Computed values

monoclinic PbScAlS4 (C2/m, monoclinic) by r2SCAN → density ρ 3.93 g/cm^3, crystal binding energy relative to isolated atoms 4.58 eV atom⁻¹
Rb8Sr8BiV7O32 (P1) by r2SCAN → density ρ 4.48 g/cm^3, energy relative to the most stable decomposition products 18 meV atom⁻¹, crystal binding energy relative to isolated atoms 5.33 eV atom⁻¹
monoclinic Ba4MgAu5 (P21/m, monoclinic) by r2SCAN → surface energy of the most stable facet and termination 0.35 J/m², work function Φ for the most stable facet and termination 2.18 eV
monoclinic AgAl9P4Se8 (C2, monoclinic), (001)-oriented surface by r2SCAN → specific surface energy 0.45 J/m²
Ni(NO3)2 (Pa-3) by r2SCAN+U → average volume per atom 11.3 A^3/atom; vs experimental value: volume = 10.85 Å³/atom (diffraction)
triclinic NaLiAl3SbTe4 (P1, triclinic) by r2SCAN+rVV10 → formation energy from the elements -0.65 eV atom⁻¹
orthorhombic YHfTaO6 (P212121, orthorhombic) by HSE06 → static dielectric constant 24.0
trigonal Ag7Zr4O12 (P31m, trigonal), neutral V_O defect, O-rich by r2SCAN → formation energy E_f 0.90 eV